DFT results

GeSiO$_{4}$ (Cmmm), in the unit cell of TiSiO$_{4}$ by GW (G0W0@PBE) → calculated smallest direct gap 4.789 eV
KO$_{3}$Cl (Pnma) by HSE06@PBE (remark: doubtful: the step to a band edge, which was taken from another method's bands, may not hold here) → calculated smallest direct gap 7.439 eV [experimental value: KO3Cl (P21/m): band gap = 8.0 eV (reflection and photoemission yield spectra)]
aluminum arsenide by GW (G0W0@PBE) → calculated smallest direct gap 2.699 eV [experimental value: smallest direct gap = 3.03 eV (zinc blende, 300 K)]
Sr2PbTi3O9 (P4/mmm) by DFT-LDA → calculated smallest direct gap 2.094 eV
MgZnO$_{2}$ (P4/mmm), uniaxial ε_[110] = -2.4%, ε$_{⊥}$ = 0 by HSE06@PBE → calculated smallest direct gap 4.414 eV [experimental value: MgZnO2 (alloy, P63mc): band gap = 4.5 eV (film)]
YScSi2O7 (C2) by HSE06 hybrid DFT → calculated smallest direct gap 6.688 eV
CdZn$_{4}$Se$_{5}$ (I$\bar{4}$m2), biaxially strained by +1.2% in the (001) plane by DFT-LDA → calculated smallest direct gap 0.948 eV [experimental value: Cd0.2Zn0.8Se (alloy, zincblende, F-43m): band gap = 2.37 eV (film, 300 K, spectroscopic ellipsometry)]
KScTi$_{2}$O$_{6}$ (P4/mmm) by DFT (PBE) → calculated smallest direct gap 1.860 eV
WMoO6 (P4cc), -0.8% biaxial strain in the (001) plane by DFT-LDA → calculated smallest direct gap 0.818 eV
Pt$_{4}$S$_{7}$Te (R3m) by HSE06@PBE → calculated smallest direct gap 1.507 eV
Ge6SeTe5 (Cm) by DFT-LDA → calculated smallest direct gap 0.525 eV
Ag$_{2}$GaAlS$_{4}$ (I$\bar{4}$), (001) in-plane biaxial strain of +2.4%, no out-of-plane cell relaxation by DFT (PBEsol) → calculated smallest direct gap 1.236 eV
zinc telluride by GW (G0W0@PBE) → calculated smallest direct gap 1.944 eV [experimental value: band gap = 2.2 eV (sphalerite)]
fluorite silica by PBE0@PBE → calculated smallest direct gap 4.349 eV [experimental value: SiO2 (P42/mnm): optical gap = 8.75 eV (single crystal, 290 K, optical absorption threshold)]
TaSbO$_{5}$ (Cmmm) by r2SCAN meta-GGA (remark: doubtful) → calculated smallest direct gap 1.162 eV
Ga5AlN6 (R3), +1% uniaxial strain along [0001] by GW (G0W0@PBEsol) → calculated smallest direct gap 3.465 eV
YGe$_{2}$SbTe$_{5}$ (P3m1) by rev-vdW-DF2 → calculated smallest direct gap 0.554 eV
Hf$_{2}$GeSiO$_{8}$ (I$\bar{4}$m2) by HSE06@PBE → calculated smallest direct gap 6.813 eV
NaAuBr$_{3}$ (C2/m), [001]–[010] shear strain: +1.12% by HSE06 hybrid DFT → calculated smallest direct gap 0.846 eV
Ba$_{2}$SnTiO$_{6}$ (P4/mmm), input geometry: Pmm2, No. 25 by HSE06 hybrid DFT → calculated smallest direct gap 4.188 eV
WSeTe (P$\bar{6}$m2) by HSE06@PBE → calculated smallest direct gap 1.223 eV
zinc metasilicate (C2/m), biaxially strained by -0.8% in the (010) plane by DFT (PBE) → calculated smallest direct gap 2.776 eV
carbon dioxide (P6$_{2}$22) by GW (G0W0@PBE) → calculated smallest direct gap 9.405 eV
InGaAl4N6 (P3m1) by GLLB-SC → calculated smallest direct gap 2.673 eV